r²SCAN gives SiGe7 [Pmm2] a volume of 22.4 Å³ per atom.

PBE predicts that Ga4CdMgO8 [F-43m] has a static permittivity of 11.4.

PBE+D3(BJ) predicts that VW3S7Se [P3m1] (+1.2% biaxial strain in the (0001) plane) has a lattice constant a of 3.205 Å, a lattice constant c of 23.98 Å, a density of 7.050 g/cm³, a mean distance to the nearest neighbour of 2.410 Å, a shortest distance from S to its first shell of neighbours of 2.358 Å and a longest distance from S to its first shell of neighbours of 2.418 Å.

PBEsol predicts that HgCd4Te5 [R3m] has a calculated smallest direct gap of 0.195 eV. Experiment gives HgCd4Te5 (alloy, F-43m) a band gap of 1.05 eV (300 K, optical transmission).

PET-OMat-S (machine-learned potential) predicts that SnHgSTe [P4/mmm] has a lowest optical phonon at the zone centre (negative if imaginary) of -109.0 cm⁻¹.

r²SCAN+rVV10 predicts that MoVS4 [P-6m2] has a net moment of 0.16 μB per atom.

LDA predicts that a nanosheet of Al4TeSe2S (+6% biaxial strain in its plane) has an energy relative to the unstrained cell of 54.70 meV/atom and a mean in-plane stress, positive in tension of 4.356 N/m.

SevenNet-l3i5 (machine-learned potential) predicts that shandite (Pb2Ni3S2) (-1.5% biaxial strain in the (0001) plane) has an energy relative to the unstrained cell of 1.969 meV/atom and a mean in-plane stress, positive in tension of -1.151 GPa.

PET-OMat-S (machine-learned potential) predicts that Mo2HfN3 [P-6m2] has a volume of 10.7 Å³ per atom.

PBEsol gives Al2LuLaO6 [Imm2] (-1% biaxial strain in the (100) plane) a mean electron mass of 0.81 electron masses.

SevenNet-0 (machine-learned potential) predicts that Ga2PSb [R3m] has a volume of 24.9 Å³ per atom.

r²SCAN predicts that PtCuAl4 [Cmmm] (at 12 GPa) has a longest distance from Pt to its first shell of neighbours of 2.803 Å and a change in volume of -8.053 %.

HSE06 gives ReMoS2Se2 [P-6m2] a largest spin moment on one atom of 0.630 μB.

HSE06 predicts that cubic BaF2 [Fm-3m] has a calculated smallest direct gap of 8.599 eV. In experiments on BaF2 (Fm-3m), the smallest direct gap is 11.0 eV (far-UV reflectance).

r²SCAN gives Zn2CdSe3 [P3m1] (+0.5% uniaxial strain along [11-20]) a hole mass (harmonic mean over directions) of 0.366 m_e, an energy relative to the unstrained cell of 0.115 meV/atom and a uniaxial stress, positive in tension of 0.305 GPa.

TPSS gives Zn6SeSTe4 [P3] a hole mass (harmonic mean over directions) of 0.261 m_e.

revPBE predicts that SnAgCa2 [Amm2] (+2.4% biaxial strain in the (100) plane, other dimensions held) has an energy relative to the unstrained cell of 7.671 meV/atom and a mean in-plane stress, positive in tension of 1.701 GPa.

vdW-DF-C09 predicts that a nanosheet of TaS2 has a work function of 5.19 eV.

LDA predicts that SiSn [Pmma] has a volume of 26.0 Å³ per atom.

PBEsol predicts that TeSe5 [P1] (remark: doubtful) has a static permittivity of 40.2.

PBEsol gives ZrGeO4 [P4/nbm] a volume of 10.3 Å³ per atom. Experiment gives ZrGeO4 (I41/a) a volume of 10.41 Å³/atom (diffraction).

SevenNet-0 (machine-learned potential) gives NiCoZrSi2 [I-4m2] an energy of formation of -0.82 eV per atom.

GW (G0W0@PBE) predicts that NaK2Cl3 [I4/mmm] (-3% biaxial strain in the (001) plane) has a calculated smallest direct gap of 7.839 eV.

PBEsol predicts that Ag3Br2I [P-6m2] has an energy of formation of -0.31 eV per atom.